Q: What does PW91 give for Ta2O5 (Pmmn) (+3% biaxial strain in the (100) plane) (remark: doubtful)?
A: The electron effective mass is 0.67 m_e.

Task: estimate the PBE+D3(BJ) result for WMoS₃Se (P3m1) (uniaxially strained by +3% along [11̄00]).
Answer: volume 18.3 Å³/atom

Task: estimate the HSE result for ScAlN₂ (P4/mmm) ([100]–[001] shear strain: +3%).
Answer: computed smallest direct gap 1.744 eV

Q: What does optB88-vdW give for InAl₅Sb₆ (Pmm2) (remark: doubtful)?
A: The electron effective mass is 0.16 m_e.

Q: What does PET-OMat-S (machine-learned potential) give for CoCu₄O₅ (P3m1)?
A: The elastic constant C44 is 13.83 GPa, the Poisson's ratio (Hill average) is 0.431, the longitudinal speed of sound in a polycrystal is 5.293 km/s, the transverse speed of sound in a polycrystal is 1.848 km/s and the elastic Debye temperature is 275.7 K.

In the lab, SiC (P63mc) shows a density of 3.2 g/cm³ (α (6H)) and a = 3.081, c = 15.117 Å (6H, 297 K, Debye-Scherrer).
Q: What does r²SCAN give for 6H-silicon carbide (input structure in space group P63mc)?
A: The density is 3.225 g/cm³, the mean distance to the nearest neighbour is 1.885 Å, the lattice constant a is 3.078 Å, the lattice constant c is 15.10 Å and the shortest distance from Si to another atom is 1.884 Å.

Q: What does GGA-PBEsol give for Fe₆CoMnNi₂ (P4mm) (remark: doubtful)?
A: The magnetic moment is 1.38 μB/atom.

Experiment gives H2 (solid, P63/mmc) an optical gap of 10.9 eV (electronic excitation threshold at zero pressure).
Task: estimate the HSE result for hydrogen (H) (I4/mmm) (uniaxially strained by +2.4% along [001]).
Answer: computed smallest direct gap 11.26 eV

Q: What does PBE+D3(BJ) give for SnGeGaSb3Te8 (Pm) (+1.2% uniaxial strain along [010]) (remark: doubtful)?
A: The energy relative to the unstrained cell is 0.488 meV/atom.

Q: What does GGA-PBE give for HfZr₂SnS₈ (I4̄)?
A: The electron effective mass is 0.52 m_e.

Q: What does PET-OMAD-S (machine-learned potential) give for Au₃Cu₄ (Imm2)?
A: The shear modulus (Hill average) is 36.03 GPa, the Young's modulus (Hill average) is 100.3 GPa, the Poisson's ratio (Hill average) is 0.392, the longitudinal speed of sound in a polycrystal is 3.746 km/s, the transverse speed of sound in a polycrystal is 1.579 km/s and the elastic Debye temperature is 221.2 K.

When Sn (I41/amd) is measured, the volume is 27.05 Å³/atom (diffraction).
Q: What does PBE+D3 give for Sn (R-3m)?
A: The volume is 29.5 Å³/atom.

Experiment gives NiSi (Pnma) a formation enthalpy of -89.9 kJ/mol (298 K).
Q: What does PET-OMat-S (machine-learned potential) give for nickel monosilicide (NiSi) (Fm3̄m)?
A: The formation energy is 0.03 eV/atom.

Q: What does optB88-vdW give for Sb4SeS (P-3m1) (remark: doubtful)?
A: The density of states within about 0.4 eV of the Fermi level is 0.465 states/eV per atom.

Q: What does CHGNet 0.3.0 (machine-learned potential) give for SrCo₂O₃ (Cmmm) (remark: doubtful: it relaxed to a cell whose proportions differ from the given one's by over 8%; without LO-TO splitting)?
A: The highest zone-center phonon is 411 cm-1.

Q: What does HSEsol give for Hf₂Sn₂S₅Se₃ (Pm)?
A: The computed band gap is 0.37 eV.

Q: What does MACE-MPA-0 (machine-learned potential) give for HfNiZn₅ (P4/mmm) (remark: without LO-TO splitting)?
A: The highest zone-center phonon is 239 cm-1.

Task: estimate the r2SCAN+rVV10 result for MoSbBr (P-6m2).
Answer: density of states within about 0.2 eV of the Fermi level 0.902 states/eV per atom

Task: estimate the GGA-PBEsol result for TaVCN (P31m) (-1.5% uniaxial strain along [11-20]).
Answer: volume 9.8 Å³/atom

Task: estimate the r2SCAN+rVV10 result for rutile iron(II) fluoride ([110]–[001] shear strain: +2.25%) (remark: doubtful: it includes the strain energy of another functional's geometry).
Answer: energy relative to the unstrained cell 0.641 meV/atom

Q: What does PET-OMAD-S (machine-learned potential) give for Ba₂TiZrO₆ (P4/mmm) (at 4.5 GPa)?
A: The volume is 13.3 Å³/atom.

Q: What does MACE-MPA-0 (machine-learned potential) give for PdCrO₂ (C2/m)?
A: The volume is 12.0 Å³/atom.

Q: What does GGA-PBE give for LiAu₂ (P3̄m1) (under biaxial strain of +2.4% in the (0001) plane)?
A: The density of states within about 0.2 eV of the Fermi level is 0.253 states/eV per atom and the mean Fermi velocity is 11.74 10⁵ m/s.

Q: What does PBE+D3 give for Zn₈S₇Se (P3m1)?
A: The computed smallest direct gap is 1.867 eV.

Q: What does B3LYP give for GeBiSb₃S₇ (P3m1)?
A: The computed smallest direct gap is 1.400 eV.

Task: estimate the GGA-PBE result for iron(II) selenide (FeSe) (Fm3̄m) (remark: not the ground state).
Answer: density of states within about 0.2 eV of the Fermi level 1.925 states/eV per atom, spin polarisation near the Fermi level -74.98 %, shear modulus (Hill average) 39.71 GPa, Young's modulus (Hill average) 99.02 GPa, largest spin moment on one atom 3.009 μB and energy relative to the P63/mmc structure 182.1 meV/atom

Q: What does GGA-PBEsol give for LiCuH2 (P4/mmm)?
A: The density of states within about 0.2 eV of the Fermi level is 0.068 states/eV per atom.

Q: What does GGA-PBE give for PbBi (P4/mmm) (-1% biaxial strain in the (110) plane)?
A: The computed band gap is 0.00 eV.

In the lab, unstrained WSi2 (I4/mmm) shows a volume of 13.48 Å³/atom (diffraction).
Q: What does GGA-PBE give for α-tungsten disilicide (uniaxially strained by -3.6% along [001])?
A: The volume is 13.3 Å³/atom.

Task: estimate the MACE-MPA-0 (machine-learned potential) result for IrPdSi₂ (Pmn2₁).
Answer: lowest optical phonon at the zone centre (negative if imaginary) 72.51 cm⁻¹

Task: estimate the GGA-PBE result for VAg₃ (Pm3̄m) (uniaxially strained by -1% along [111]).
Answer: magnetic moment 0.90 μB/atom

Task: estimate the revPBE result for SnBi₂S₂Te₂ (I4̄m2) (remark: doubtful: it includes the strain energy of another functional's geometry).
Answer: formation energy -0.10 eV/atom